Simulation summary

Crystal & Symmetry & experimental value & Functional & Result \\
\hline
Ag₂NiO₂ & C2/m & volume 11.82 Å³/atom (diffraction) & r²SCAN & average volume per atom 11.9 Å³/atom \\
ScZrS₃ & P2₁/m & - & r²SCAN & unscreened intraband plasma energy 2.51 eV; minimum unscreened plasma energy over polarizations 1.13 eV; position of the lowest plasmon resonance 19.36 eV; solar absorptance of an opaque sample 70 %; daylight transmission at 10 nm thickness 77 %; energy width ΔE of the hyperbolic window 0.26 eV \\
ScZr₅Al₆ & Immm & - & r²SCAN & bulk modulus 104 GPa \\
K₃LiZn₂F₉ & P-3m1 & - & r²SCAN & m(Zn) 0.17 Bohr magnetons \\
K₃V₂Cl₉ & P6₃/mmc & - & r2SCAN+U+rVV10 & average volume per atom 25.2 Å³/atom \\
CaBi₂O₄ & R-3m & - & r2SCAN+rVV10 & average electron effective mass 1.30 m_0 \\
Fe₂Ir₃ & R-3m & - & r²SCAN & R(450 nm) 63 %; R(550 nm) 68 %; R(633 nm) 72 %; R(650 nm) 72 % \\
RhAu₆Zn₁₂ & R-3m & - & r²SCAN & Rh 4d partial density of states at the Fermi level per eV per Rh atom 0.30; Au 5d partial density of states at the Fermi level per eV per Au atom 0.041; Zn 3d partial density of states at the Fermi level per eV per Zn atom 0.004 \\